Computed values

Ga3AlO6 (Cm), point defect N_O (site 3 of 6), 8.33% N-doped | DFT-r2SCAN | net magnetic moment of the simulation cell (spin only): 1 μB | largest atomic spin magnetic moment: 0.520 μB
Ga2Al5As5Sb2 (Cm), point defect Sn_Al (site 1 of 5), on 1 of 15 sublattice sites | PET-OMat-S (machine-learned potential) | ΔE_sub: 1.1 eV
(110) rock-salt PbSe surface, thickness t = 8.8 Å | PET-MAD-S 1.6 (machine-learned potential) | surface energy: 0.3 J/m^2
Ba2HfZrO6 (P4/mmm) | HSE06@PBE | computed largest gap near EF: 5.150 eV | computed energy of the lowest unoccupied state relative to the highest occupied state: 5.150 eV
wurtzite AgBr (P63mc), (11-20) surface, 13.1 Å film | DFT-PBE | ionization potential: 6.1 eV [measured: AgBr (Fm-3m): ionisation energy = 6 eV (photoemission threshold)]
HfTaC2 (R-3m), (11-20) surface, 4.8 Å film | DFT-r2SCAN | workfunction: 3.9 eV
HfSiC2 (P3m1) | DFT (LDA) | lattice parameter a: 3.335 Å | c: 5.288 Å | D_calc: 7.518 g cm⁻³ | mean nearest-neighbour distance: 1.935 Å | min. internuclear distance: 1.844 Å
Ga2AlN2As (P3m1), point defect O_N (next to 4 Ga), on 1 of 8 sublattice sites | PBE+D3(BJ) | density of states within about 0.4 eV of the Fermi energy: 0.180 states/eV per atom
(110) zinc-blende AlAs surface (F-43m), thickness t = 6.0 Å | RPBE (remark: doubtful: it includes the strain energy of another functional's geometry) | surface energy: 0.6 J/m^2
C (R-3m), nanosheet, 1L | rev-vdW-DF2 | wavenumber of the lowest-lying optical phonon at the Brillouin zone centre (negative if imaginary): 864.8 1/cm
TaMoN2 (P-3m1), point defect C_N, 5.56% C-doped | DFT-PBE | lattice parameter a: 2.901 Å | c: 5.784 Å | mean dopant-site bond length (CN = 6): 2.206 Å | atomic volume change ΔΩ/Ω0: 0.287 %
beta-Ge3N4 (P63/m), Bi substituting for Ge, 1 in 12 | DFT-PBEsol | computed largest gap near EF: 0.573 eV | computed energy of the lowest unoccupied state relative to the highest occupied state: 0.000 eV
(010) Mg3ZnO4 surface (C2/m), thickness t = 7.6 Å | PBE+D3(BJ) (remark: doubtful: it includes the strain energy of another functional's geometry) | surface energy: 2.5 J/m^2
BaC2N2S2 (C2/c) | DFT-PBEsol | atomic volume: 21 Å3/atom [measured: volume = 21.29 Å³/atom (diffraction)]
Ge3Si11 (R3m), neutral point defect Va_Si (site 5 of 11), Si-rich environment, 42 atoms per supercell | DFT-PBEsol | defect formation energy: 3.1 eV
PbSb2Te4, nanosheet | DFT-PBE | me*: 0.10 m0
Ca2N, (11-20)-cut slab, thickness of about 9 Å, with substitution of the outermost Ca by Ba | DFT-PBE | workfunction: 2.0 eV
SiTiN2 (R-3m), point defect Mn_Ti, on 1 of 7 sublattice sites | DFT-PBE | lattice parameter a: 2.784 Å | c: 15.54 Å | mean dopant-site bond length (CN = 6): 2.262 Å | atomic volume change ΔΩ/Ω0: 0.213 %
Li2CuP (P63/mmc), point defect Cd_Li, on 1 of 16 sublattice sites | DFT-r2SCAN | lattice parameter a: 4.016 Å | c: 7.779 Å | mean dopant-site bond length (CN = 11): 2.736 Å | atomic volume change ΔΩ/Ω0: 1.649 %
MoCo2B4 (Immm) | DFT-PBEsol | atomic volume: 8 Å3/atom [measured: volume = 8.34 Å³/atom (diffraction)]
(001) PdSn4 surface (Ccce), thickness t = 9.6 Å | DFT-PBEsol (remark: doubtful: the cells may differ in a second way, such as a distortion that only some of them made, so their differences needn't come from the stated change) | surface energy: 0.8 J/m^2
(100) FePdAs2Se2 surface (P21), thickness t = 17.5 Å | DFT-PBE (remark: doubtful: it includes the strain energy of another functional's geometry) | surface energy: 0.8 J/m^2
CoCuSi2 (Pmc21), (010) surface, 16.9 Å film | DFT-PBEsol | mean nearest-neighbour distance: 2.281 Å | separation of the film's two opposite outermost atomic planes: 15.66 Å | min. internuclear distance: 2.233 Å
(110) NiMg surface (Pm-3m), thickness t = 8.5 Å | DFT-PBE | workfunction: 3.8 eV